formula & symmetry & experiment & theory & theoretical VBM–CBM gap [eV] \\
\hline
triclinic RbHgGeF₆ & #2 & - & HSE & 5.5 \\
cubic K₄Ta₄Si₃O₁₈ & #215 & - & DD-r2SCANH with spin-orbit coupling & 6.6 \\
orthorhombic K₃AuSn₄ & #59 & - & HSE & 0.8 \\
rhombohedral Ba₃WO₆ & #148 & - & G0W0 with spin-orbit coupling & 4.6 \\
trigonal Mg₉Se₈I₂ & #164 & - & DD-RSH-CAM with spin-orbit coupling & 3.3 \\
monoclinic KPt₅(CN)₁₁ & #5 & - & HSE & 4.2 \\
Li2Ga2Te3S & C2 & - & HSE & 2.7 \\
tetragonal Sr₄H₄I₃Br & #99 & - & DD-r2SCANH with spin-orbit coupling & 5.2 \\
α-Bi2O3 & P21/c & band gap 2.8 eV (α, monoclinic) & HSE & 3.3 \\
TeOF2 & P41 & - & HSE & 5.9 \\
2H-TaSe₂ & #194 & band gap 0 eV (2H, a metal, no gap) & optB86b-vdW & 0.0 \\
Li2HfN2 & P-3m1 & - & HSE & 2.9 \\
orthorhombic Li₂CdGeS₄ & #31 & band gap 3.05 eV (powder, diffuse reflectance) & HSE & 3.5 \\
monoclinic Al₂Ge₂O₇ & #12 & - & HSE & 5.0 \\
orthorhombic CaMg₄Pd & #51 & - & r²SCAN & 0.0 \\
delta-Pd2Al3 & P-3m1 & - & optB86b-vdW & 0.0 \\
TlBC4N4 & I41/a & - & HSE & 6.2 \\
orthorhombic CsWO₃(IO₃) & #33 & - & r²SCAN & 3.4 \\
Li3ZnNCl2 & R3m & - & r2SCAN+D4 & 1.0 \\
hexagonal CaPb₂P₂ & #194 & - & r2SCAN+rVV10 & 0.3 \\
monoclinic LuTiNbO₆ & #8 & - & HSE & 5.1 \\
orthorhombic AlTeI & #58 & - & HSE & 3.1 \\
tetragonal SrPtBe₂Si & #107 & - & GGA-PBEsol & 0.0 \\
monoclinic Rb₂MgGeS₄ & #5 & - & G0W0 with spin-orbit coupling & 5.0 \\